Simulation summary

Calculations on AgGaS2 in P-4m2, tetragonal with r²SCAN yield a B0 of 69 GPa. When AgGaS2 (I-42d) is measured, the bulk modulus is 72.2 GPa (average of published measurements).